| formula | symmetry | case | method | remark | result | measured |
|---|---|---|---|---|---|---|
| Ge2SbBiTe5 | P3m1 | - | rSCAN | doubtful: it includes the strain energy of another functional's geometry | enthalpy of formation -0.1 eV per atom | - |
| Ag3Zn3Ge2 | Pmm2 | (001)-plane biaxial strain: +1.6% | PET-OMAD-S (machine-learned potential) | - | average volume per atom 16 Å³ per atom | - |
| ordered AlP0.25Sb0.75 | Pmm2 | - | GGA-PBE | - | enthalpy of formation -0.2 eV per atom | - |
| In2AlNSb2 | P3m1 | - | rSCAN | doubtful: it includes the strain energy of another functional's geometry | enthalpy of formation 0.0 eV per atom | - |
| B2 CuZn | - | -3.6% biaxial strain in (110), no Poisson relaxation | r²SCAN | - | average nearest-neighbor distance 2.440 Å; shortest Cu–neighbor distance in the first coordination shell 2.440 Å; largest Cu–ligand distance in the first coordination shell 2.501 Å | - |
| In3GaSe2S2 | P3m1 | - | DFT-LDA | - | average electron effective mass 0.08 m_0 | - |
| HfSiC2 | P3m1 | - | GGA-PBEsol | - | enthalpy of formation -0.1 eV per atom | - |
| Ce2TeI2 | - | atomically thin sheet | revPBE | - | magnetic moment 0.5 μB/atom | - |
| ordered Ba0.5Sr0.5ZrO3 | Pm | same cell size and shape as BaSrTi2O6 | GGA-PBEsol | - | theoretical bandgap 3.5 eV | - |
| monoclinic Ba2BiTaO6 | - | - | GGA-PBEsol | - | cell parameter a 10.43 Å; length of lattice vector b 6.026 Å; cell length c 6.103 Å; density ρ 8.061 g/cm³; average nearest-neighbor distance 2.169 Å; interaxial angle β in the conventional cell 125.2 deg | - |
| BaBi3 | Pm-3m | - | DFT-LDA | - | enthalpy of formation -0.5 eV per atom | - |
| InNbS4 | Cmmm | - | PBE0 | - | theoretical direct band gap 0.442 eV | - |
| cesium hexachloropalladate(IV) (Cs2PdCl6) | Fm-3m | - | HSEsol | - | theoretical direct band gap 2.603 eV | - |
| Se | P3121 | - | GGA-PBE | - | hole effective mass mh* harmonically averaged over directions 0.231 m_0 | hole mass = 1.4 m_e (trigonal, density-of-states) |
| IrCo3Si4 | R3 | -3% biaxial strain in (0001), no Poisson relaxation | GFN1-xTB (tight binding) | - | lowest zone-center optical phonon frequency (negative if imaginary) 144.9 cm-1 | - |
| rock-salt hafnium nitride | - | - | GGA-PBE | - | average volume per atom 12 Å³ per atom | volume = 11.53 Å³/atom (diffraction) |
| ordered Ge0.2Si0.8C | P3m1 | same cell size and shape as SnSi4C5 | HSE06@PBE | - | theoretical bandgap 2.7 eV | - |
| SrAg2As2 | I4/mmm | - | MACE-MPA-0 (machine-learned potential) | - | enthalpy of formation -0.5 eV per atom | - |
| TiGe | F-43m | at 4 GPa | GGA-PBEsol | without LO-TO splitting | highest phonon wavenumber at q = 0 (without LO–TO splitting) 273 cm-1 | - |
| ordered InSe0.875S0.125 | P3m1 | - | HSE06@PBE | - | theoretical bandgap 0.9 eV | - |
| Ni6GaSi2 | P-62m | - | PET-OMat-S (machine-learned potential) | - | lowest zone-center optical phonon frequency (negative if imaginary) 123.5 cm-1 | - |
| BiAsSTe2 | - | atomically thin sheet | HSE06@PBE | - | theoretical direct band gap 1.551 eV | - |
| La2TiRuO6 | P4/mmm | - | SevenNet-l3i5 (machine-learned potential) | - | average volume per atom 13 Å³ per atom | - |
| Ba2SrTi3O9 | P3m1 | uniaxially strained by +2% along [1-100] | GGA-PBE | - | average Poisson strain -0.568 % | - |
| Mg2LaTe3F | P-6m2 | - | GGA-PBEsol | without LO-TO splitting | highest phonon wavenumber at q = 0 (without LO–TO splitting) 282 cm-1 | - |
| Zn6SSe5 | P3m1 | - | GGA-PBE | - | hole effective mass mh* harmonically averaged over directions 0.288 m_0 | - |
| Cr4TiVC4 | C2/m | - | PET-OMat-S (machine-learned potential) | - | average volume per atom 10 Å³ per atom | - |
| CdZn6O7 | C2/m | - | MACE-MPA-0 (machine-learned potential) | - | average volume per atom 11 Å³ per atom | - |
| ζ′-Ag2Ga | - | (0001)-plane biaxial strain: +0.5% | GGA-PBE | - | theoretical bandgap 0.0 eV | - |
| MoSeTe | P-6m2 | P-6m2 configuration, 0% heteroatomic pairs | DFT-LDA | - | theoretical bandgap 0.6 eV | - |
| wurtzite BP | P63mc | - | PBE0 | - | theoretical bandgap 2.4 eV | BP (adamantine, F-43m): band gap = 2.0 eV (300 K) |
| InGaPSb | Cm | - | DFT-LDA | doubtful: it includes the strain energy of another functional's geometry | enthalpy of formation -0.1 eV per atom | - |